Simulation summary

With PET-OMAD-S (machine-learned potential), we obtain for rhombohedral Sb a V/N of 29.8 Å^3/atom. When it is measured, the volume is 30.20 Å³/atom (diffraction).

Calculations on the (11-20) surface of KO3Br (R3m) (14.8 Å film) with PET-OMat-S (machine-learned potential) yield a surface energy γ of 0.11 J m⁻².

Calculations on monoclinic HfZrTiSiO8 (#3) with DFT-PBE (remark: doubtful) yield a m_h* (harmonic average over directions) of 2.956 m_e.

With DFT-PBEsol, we obtain for cubic Si4GeC3 (#215) a V/N of 12.7 Å^3/atom.

With DFT-r2SCAN, we obtain for the (0001) hexagonal NbSi2 surface (17.5 Å thick layer) (remark: doubtful: it includes the strain energy of another functional's geometry) a surface energy γ of 2.37 J m⁻².

With DFT-PBEsol, we obtain for trigonal Ta3NbCr8 (#156) a DOS within ~0.4 eV of E_F of 0.978 states/eV per atom and an enthalpy of mixing ΔH_mix from the P63/mmc end members TaCr2 and NbCr2 of -0.050 meV per atom.

With DFT-PBE, we obtain for the (110) tetragonal RbKCl2 surface (#123) (16.4 Å thick layer) an average nearest-neighbour interatomic distance of 3.228 Å, a film thickness (nucleus to nucleus) of 13.26 Å and a closest atom–atom distance of 3.156 Å.

With HSE06@PBE, we obtain for SiGeO4 (Cmmm) a calculated band-gap energy of 4.53 eV.

Calculations on InAlAsSb (Pmn21) with r2SCAN+D3(BJ) (remark: doubtful: it includes the strain energy of another functional's geometry) yield an E_f of -0.32 eV per atom.

Calculations on AlNi (C2/m) with DFT-r2SCAN (remark: doubtful: it includes the strain energy of another functional's geometry) yield an E_f of -0.58 eV per atom. Experimentally, AlNi (Pm-3m) has a formation enthalpy of -118.5 kJ/mol, or -0.6141 eV/atom (298 K).

With DFT-PBEsol, we obtain for a Na-on-K substitution in O3-KCrS2 (substituted fraction x = 1/7) a total magnetic moment per cell of 21 μ_B and a largest local magnetic moment (spin contribution) of 2.739 μ_B.

With DFT-PBEsol, we obtain for a F-on-O substitution (next to 2 Ta) in monoclinic TaNbO5 (#6) (substituted fraction x = 1/20) a calculated widest gap in the density of states around E_F of 1.909 eV and a calculated ε(lowest unoccupied) − ε(highest occupied) of 0.000 eV.

With DFT-r2SCAN, we obtain for CoNiB (Ima2) a magnetization M of 0.50 μB/atom.

With DFT-PBE, we obtain for a neutral Te vacancy in trigonal Zn3SSeTe (#156) (24 atoms per supercell) an average outward movement of the atoms coordinating the defect site of -0.273 Å and a maximum atomic displacement in the host lattice of 0.566 Å.

Calculations on NaAgGa2Br8 (Amm2) with PBE+D3(BJ) (remark: doubtful: the cell and its end members may not have kept one structure) yield an enthalpy of mixing ΔH_mix from the Cmcm end members NaGaBr4 and AgGaBr4 of 3.460 meV per atom.

Calculations on the (110) cubic AlSb surface (#216) (8.7 Å thick layer) with DFT-PBEsol yield an electron affinity χ of 4.24 eV. As measured, it has an electron affinity of 3.6 eV (single crystal, (110) face, 300 K).